Calculated properties

PET-OMat-S (machine-learned potential) run on Li4NI (R-3m) finished: ΔH_f = -0.69 eV/atom
MACE-MPA-0 (machine-learned potential) run on CrAsBr (P3m1), freestanding sheet, layer count 1 (remark: doubtful: it includes the strain energy of another functional's geometry) finished: ΔH_f = -0.19 eV/atom
PET-OMAD-S (machine-learned potential) run on Au₂In₃Sn (R3m), (112̄0) face, 9.3-Å-thick slab finished: surface energy σ = 0.64 J/m²
BLYP run on ZrP₂ (Pnma), (010) face, 3.5-Å-thick slab (remark: doubtful: it includes the strain energy of another functional's geometry) finished: surface energy σ = 0.60 J/m²
DFT-PBEsol run on ordered CsIn₀.₅Al₀.₅BrCl₂ (I4/mmm) finished: average electron effective mass = 0.38 mₑ
PET-OMAD-S+D3(BJ) (machine-learned potential) run on ZrSSe (P3m1) finished: volume = 21.5 A^3/atom
DFT (LDA) run on BN (P-6m2), sheet, 5 layers finished: theoretical E_g^dir = 4.359 eV [experimental value: BN (hexagonal (layered), P63/mmc): smallest direct gap = 6.42 eV (film, 300 K, photocurrent excitation spectroscopy)]
DFT (LDA) run on Hf₂MoSiC₄ (P3m1), tantalum-for-hafnium substitution (Ta_Hf) (site 1 of 2), 1 out of 8 finished: mean density of states in a window of roughly ±0.4 eV centred on E_F = 0.536 states/eV per atom
MACE-MPA-0 (machine-learned potential) run on Li2TaSbO6 (R-3) finished: elastic modulus C44 = 112.1 GPa, Poisson's ratio ν_H in the Hill approximation = 0.216, polycrystalline longitudinal sound velocity = 6.481 km s⁻¹, aggregate shear-wave velocity V_S = 3.903 km s⁻¹, elastic Debye temperature θ_D = 579.4 K
DFT-PBEsol run on fcc Ag, (001) face, 4.1-Å-thick slab finished: surface energy σ = 1.14 J/m² [experimental value: Ag (Fm-3m): mean surface energy = 1.14 J/m² (crystal-vapor)]
MS2 run on Hf2TiN3 (R32) (remark: doubtful: it includes the strain energy of another functional's geometry) finished: ΔH_f = -1.46 eV/atom
PBE+D3 run on cristobalite-type GeO₂ (P4₁2₁2), silicon-for-germanium substitution (Si_Ge), 1 out of 8 (remark: doubtful: it includes the strain energy of another functional's geometry) finished: substitution energy = -3.27 eV